r2SCAN gives ScInTe3 [Cmc21] an atomic volume of 34.4 Å^3/atom.
PBE0 predicts that Ba3La8AuF32 [P1] has an atomic volume of 14.7 Å^3/atom.
PBEsol gives cubic Pt3In7 [Im-3m] an atomic volume of 21.1 Å^3/atom. Experiment gives it a volume of 20.95 Å³/atom (293 K, diffraction).
r2SCAN gives orthorhombic BaPd3Sn [Imma] an atomic volume of 24.1 Å^3/atom.
r2SCAN+rVV10 predicts that monoclinic V3Sb4 [C2/m] has an atomic volume of 21.2 Å^3/atom.
r2SCAN gives monoclinic Sc4HfN4 [C2/m] an atomic volume of 12.8 Å^3/atom.
r2SCAN+rVV10 predicts that monoclinic BaPdAuBi2 [P2_1/m] has an atomic volume of 27.4 Å^3/atom.
r2SCAN gives gamma-CuTi-type ZrAg an atomic volume of 20.0 Å^3/atom. Measurements on ZrAg (P4/nmm) find a volume of 19.85 Å³/atom (diffraction).
r2SCAN gives D019 Fe3Sn an atomic volume of 14.2 Å^3/atom. When it is measured, the volume is 13.98 Å³/atom (diffraction).
r2SCAN+rVV10 gives La2NiGa10 [I4/mmm] an atomic volume of 18.7 Å^3/atom.
r2SCAN+rVV10 predicts that MnPt2Se6 [C2/m] has an atomic volume of 21.1 Å^3/atom.
r2SCAN+rVV10 gives 1T-silicon ditelluride an atomic volume of 27.9 Å^3/atom.
r2SCAN predicts that tetragonal Mn2Ga5 [P4/mbm] has an atomic volume of 14.8 Å^3/atom. Experimentally, it has a volume of 15.19 Å³/atom (293 K, diffraction).
r2SCAN predicts that ZrNi5B2 [Immm] has an atomic volume of 10.4 Å^3/atom.
r2SCAN+D4 predicts that monoclinic Ta3Te4S2 [C2/m] has an atomic volume of 25.5 Å^3/atom.
r2SCAN gives Ba3Mg4Sn4 [Immm] an atomic volume of 30.8 Å^3/atom.
HSEsol gives NdIn3Al8Sb12 [P1] (no spin) an atomic volume of 30.3 Å^3/atom.
r2SCANh gives rhombohedral KYTe2 [R-3m] an atomic volume of 35.6 Å^3/atom.
r2SCAN predicts that orthorhombic TiCu2 [Cmcm] (non-spin-polarized) has an atomic volume of 13.1 Å^3/atom.
r2SCAN gives rhombohedral Zr35Ti36MnAl36 [R-3m] an atomic volume of 18.5 Å^3/atom.
r2SCAN gives trigonal V4CrRu [P3m1] an atomic volume of 12.8 Å^3/atom.
r2SCAN+rVV10 gives tetragonal K2BeSnTe4 [I-42m] an atomic volume of 31.7 Å^3/atom.
r2SCAN predicts that rhombohedral Li3Mg5GeSb3 [R3m] has an atomic volume of 23.6 Å^3/atom.
r2SCAN gives CaCu5-type YNi5 an atomic volume of 13.2 Å^3/atom. Experiment gives it a volume of 13.65 Å³/atom (diffraction).
r2SCAN+U gives rhombohedral CoW3(PO4)6 [R3] an atomic volume of 13.7 Å^3/atom.
HSE06 gives orthorhombic lead pyroantimonate [Ima2] an atomic volume of 14.1 Å^3/atom. As measured, Pb2Sb2O7 (Ima2) has a volume of 13.93 Å³/atom (diffraction).
r2SCAN predicts that monoclinic Ni3RuGe4 [Pm] has an atomic volume of 13.7 Å^3/atom.
r2SCAN+rVV10 predicts that tetragonal Sr2TaO4 [I4/mmm] has an atomic volume of 14.4 Å^3/atom.
r2SCAN gives orthorhombic BaAu2In2 [Pnma] an atomic volume of 26.2 Å^3/atom. As measured, it has a volume of 25.51 Å³/atom (293 K, diffraction).
r2SCAN gives L12 Cu3Au [Pm-3m] an atomic volume of 13.0 Å^3/atom. As measured, it has a volume of 13.08 Å³/atom (diffraction).
r2SCAN predicts that cubic Mg6TiO8 [Fm-3m] has an atomic volume of 9.9 Å^3/atom.
r2SCAN+U gives MnGa2O4 [Fd-3m] an atomic volume of 10.8 Å^3/atom.